First-principles data

LAK gives rock-salt GeS (Fm-3m) an average volume per atom of 21 Å3/atom. As measured, GeS (Pnma) has a volume of 20.48 Å³/atom (diffraction). MACE-MPA-0 (machine-learned potential) gives intermetallic MnAg2Sn (Fm-3m, no. 225) an average volume per atom of 19 Å3/atom. PBEsol gives intermetallic TaRe (Cmmm, no. 65) (+1% uniaxial strain along [010]) an average volume per atom of 16 Å3/atom. PET-OMat-S (machine-learned potential) predicts that Pb3AsPO8 (R3m) has an average volume per atom of 15 Å3/atom. PBE+D3(BJ) predicts that VNb3S4Se4 (P-3m1) (+2% biaxial strain in the (0001) plane) has an average volume per atom of 20 Å3/atom. r2SCAN predicts that the lithium yttrium telluride LiYTe2 (R3m, no. 160) has an average volume per atom of 37 Å3/atom. CHGNet 0.3.0 (machine-learned potential) gives the indium aluminum phosphide InAl2P3 (Cmc2_1, no. 36) (-1.5% biaxial strain in the (001) plane) an average volume per atom of 22 Å3/atom. PBEsol gives NaFeF3 (Cmcm) an average volume per atom of 11 Å3/atom. Experimentally, it has a volume of 11.95 Å³/atom (300 K, diffraction). PBE gives the potassium tantalum oxide KTaO3 (Amm2, no. 38) an average volume per atom of 13 Å3/atom. In the lab, KTaO3 (Pm-3m) shows a volume of 12.69 Å³/atom (298 K, diffraction). PBE gives the lithium copper oxide Li3CuO3 (P4_2/mnm, no. 136) (-3% biaxial strain in the (001) plane) an average volume per atom of 10 Å3/atom. GFN1-xTB (tight binding) predicts that β-Si3N4 (P63/m) (-0.8% biaxial strain in the (11-20) plane) has an average volume per atom of 11 Å3/atom. As measured, unstrained Si3N4 (P63/m) has a volume of 10.39 Å³/atom (200 K, diffraction). PBE gives the scandium indium gallium nitride ScIn2GaN4 (Cmmm, no. 65) (-1.2% biaxial strain in the (001) plane) an average volume per atom of 12 Å3/atom.